* AlB3N2P2 [P3m1], at 1.5 GPa: r2SCAN+rVV10 theoretical band gap 0.00 eV
* Fe2GaN3 [Imm2, No. 44], biaxially strained by +1.2% in the (100) plane: GGA-PBE theoretical band gap 0.00 eV
* HfPtS4 [P2/m, No. 10], +1.6% strain along the [001] axis, no transverse cell relaxation: GW (G₀W₀@PBE) (remark: doubtful: the step to a band edge, which was taken from another method's bands, may not hold here) theoretical band gap 1.34 eV
* Ag2Li2Ta3NbO12 [R3, No. 146]: GGA-PBEsol theoretical band gap 2.04 eV
* RbInS2 [I-42d, No. 122]: GGA-PBE theoretical band gap 1.96 eV
* tetragonal BaC2: HSE06@PBE theoretical band gap 2.80 eV
* SrZrO3 [P4mm], at 9 GPa: GW (G₀W₀@PBE) theoretical band gap 5.07 eV
* ZrOS [P-4m2, No. 115], under 10 GPa: GW (G₀W₀@PBE) theoretical band gap 2.66 eV
* rhombohedral BiAlO3 [R3c, No. 161], biaxially strained by -0.75% in the (0001) plane: HSE06@PBE theoretical band gap 4.07 eV
* SbFeO3 [R3m, No. 160]: HSE06 hybrid DFT theoretical band gap 3.27 eV
* Sc2Ti2O7 [Fd-3m, No. 227]: mBJ theoretical band gap 3.50 eV
* Ca2ZnN2 [I4/mmm, No. 139], +1.2% uniaxial strain parallel to [110]: GGA-PBE theoretical band gap 0.79 eV [experimental value: Ca2ZnN2 (I4/mmm): optical gap = 1.6 eV (roughly, an indirect gap, at 300 K, by diffuse reflectance, on a polycrystal)]